DFT results

Calculations on ordered Ge0.125Si0.875 (space group No. 121) with DFT (r2SCAN) yield a V/N of 20.4 A^3/atom.

With HISS+SOC, we obtain for Mg5ZnTe6 (space group No. 162) (+1% uniaxial strain along [0001]) a V/N of 25.8 A^3/atom.

When unstrained VB2 (P6/mmm) is measured, the volume is 7.93 Å³/atom (295 K, diffraction). With DFT (r2SCAN), we obtain for vanadium diboride (VB2) (space group No. 166) (-0.8% uniaxial strain along [0001]) a V/N of 8.2 A^3/atom.

With HSE12, we obtain for Cs2MgGeCl6 (space group Fm-3m) a V/N of 28.1 A^3/atom.

With MACE-MPA-0 (machine-learned potential), we obtain for CsPbTlCl6 (space group No. 149) (-1% biaxial strain in the (11-20) plane) a V/N of 40.8 A^3/atom.

With sX-LDA, we obtain for LiYS2 (space group No. 164) a V/N of 19.6 A^3/atom.

With hybrid DFT (HSE06), we obtain for Si3N2O3 (space group No. 63) (remark: doubtful: it relaxed to a cell whose proportions differ from the given one's by over 8%) a V/N of 9.0 A^3/atom.

With DFT-LDA, we obtain for Y2CuAgSn (space group Amm2) a V/N of 21.1 A^3/atom.

With DFT-LDA, we obtain for Pb3HgSTe3 (space group No. 160) a V/N of 28.7 A^3/atom.

Calculations on PbSe2 (space group I4/mcm) (at 0.5 GPa) with DFT (r2SCAN) yield a V/N of 27.0 A^3/atom.

With DFT (r2SCAN), we obtain for Rb2TaSBr5 (space group No. 107) a V/N of 32.7 A^3/atom.

With DFT (PBEsol), we obtain for CoZnSb (space group No. 216) a V/N of 16.4 A^3/atom.

With SCAN+rVV10, we obtain for AgCuZnSiSe4 (space group No. 82) a V/N of 22.2 A^3/atom.

Calculations on ordered AlP0.6As0.4 (space group No. 5) with GFN1-xTB (tight binding) yield a V/N of 21.4 A^3/atom.

In the lab, CsPbBr3 (Pnma) shows a volume of 39.66 Å³/atom (293 K, diffraction). Calculations on cesium lead tribromide (CsPbBr3) (space group No. 167) with hybrid DFT (HSE06) yield a V/N of 41.5 A^3/atom.

With DFT (PBEsol), we obtain for CrMn2Ni (space group Fm-3m) (+2.4% biaxial strain in the (001) plane) (remark: doubtful) a V/N of 11.4 A^3/atom.